Calculated properties

## HgF₂ (space group Pnma, orthorhombic), +3% strain applied along the [100] axis
PET-OMAD-S+D3(BJ) (machine-learned potential) results
cell volume per atom: 12.7 Å³ per atom
expt.: unstrained HgF2 (Fm-3m): volume = 14.17 Å³/atom (diffraction)

## BaAu₃Si (space group R3m, rhombohedral)
PET-MAD-S 1.6 (machine-learned potential) results
cell volume per atom: 23.5 Å³ per atom

## Cs₂P₂SO₅ (space group Imm2, orthorhombic), (001)-plane biaxial strain: -1%
r2SCAN results
cell volume per atom: 23.5 Å³ per atom

## InGa₂BP₃Sb (space group Amm2, orthorhombic)
r2SCAN results
cell volume per atom: 21.1 Å³ per atom

## K2MgGeSe3S (space group Cm)
r2SCAN results
cell volume per atom: 26.4 Å³ per atom

## Mg₂CdZn₂Se₅ (space group R3m, rhombohedral), (0001)-plane biaxial strain: +0.5%
r2SCAN results
cell volume per atom: 25.5 Å³ per atom

## CsPbBiI₆ (space group P312, trigonal)
PBEsol results
cell volume per atom: 52.0 Å³ per atom

## LaTi₂CoIr (space group Cmcm, orthorhombic)
optPBE-vdW results
cell volume per atom: 19.1 Å³ per atom

## In₄Al₃As₂Sb₅ (space group R3m, rhombohedral)
r2SCAN+rVV10 results
cell volume per atom: 30.4 Å³ per atom

## Sc₂Ni₂Sn (space group Cmmm, orthorhombic)
HSE06 results
cell volume per atom: 17.3 Å³ per atom
expt.: Sc2Ni2Sn (P4/mbm): volume = 17.00 Å³/atom (diffraction)

## V₃Mo₃Sb₂ (space group R32, rhombohedral)
HSE06 results
cell volume per atom: 15.3 Å³ per atom

## InAl₃As₃N (space group Pm, monoclinic)
PBEsol results
cell volume per atom: 20.1 Å³ per atom

## Ba₃AsBr₃ (space group Pm3̄m, cubic)
MS0 results
cell volume per atom: 41.6 Å³ per atom

## hcp Al (space group P63/mmc), -0.8% uniaxial strain along [0001]
vdW-DF2 results
cell volume per atom: 17.5 Å³ per atom
expt.: unstrained Al (Fm-3m): volume = 16.60 Å³/atom (diffraction)

## galena (PbS) (space group Fm3̄m, cubic), (111)-plane biaxial strain: +1%
WC results
cell volume per atom: 26.3 Å³ per atom
expt.: unstrained PbS (Fm-3m): volume = 26.15 Å³/atom (diffraction)

## BaMgAu₂ (space group R3̄m, rhombohedral)
PET-OMat-S (machine-learned potential) results
cell volume per atom: 27.7 Å³ per atom

## AlBN₂ (space group P4̄m2, tetragonal), at 10 GPa
LDA results
cell volume per atom: 7.6 Å³ per atom

## Zr₆Ta₃Ir₂Rh (space group Cmmm, orthorhombic), (100)-plane biaxial strain: +0.75%
HSE06 results
cell volume per atom: 19.1 Å³ per atom

## In₄AlP₅ (space group I4̄, tetragonal)
LDA results
cell volume per atom: 23.7 Å³ per atom

## MnV₃P₂ (space group I4mm, tetragonal)
LDA results
cell volume per atom: 12.0 Å³ per atom

## Cu3Pt (space group Pm-3m)
HSE06 results
cell volume per atom: 12.8 Å³ per atom

## PbSe₂ (space group I4/mcm, tetragonal)
HSE06 results
cell volume per atom: 27.1 Å³ per atom

## HfPtPd₂ (space group I4/mmm, tetragonal)
LDA results
cell volume per atom: 15.2 Å³ per atom

## Cd₂Mn₂SeTe₃ (space group P3m1, trigonal)
HSE03 results
remark: not the ground state
cell volume per atom: 32.4 Å³ per atom

## BN (space group F-43m)
PBEsol results
cell volume per atom: 5.9 Å³ per atom
expt.: volume = 5.91 Å³/atom (diffraction)

## KLi₂F₃ (space group I4/mmm, tetragonal)
MS1 results
cell volume per atom: 11.6 Å³ per atom

## Na₂Li₃InO₄ (space group C2, monoclinic)
PBEsol results
cell volume per atom: 12.4 Å³ per atom

## Ti3V (space group Cmcm)
HSE06 results
cell volume per atom: 16.2 Å³ per atom

## ScNbMoGa (space group P4mm, tetragonal), (110)-plane biaxial strain: -0.5%
PBEsol results
cell volume per atom: 17.0 Å³ per atom

## Li₂CdI₄ (space group C2/m, monoclinic)
PET-OMat-S (machine-learned potential) results
cell volume per atom: 35.7 Å³ per atom

## TaCo₂As₂ (space group P3̄m1, trigonal)
PET-OMat-S (machine-learned potential) results
cell volume per atom: 15.2 Å³ per atom

## HfZrGe₂O₈ (space group Cm, monoclinic), at 20 GPa
r2SCAN results
cell volume per atom: 11.2 Å³ per atom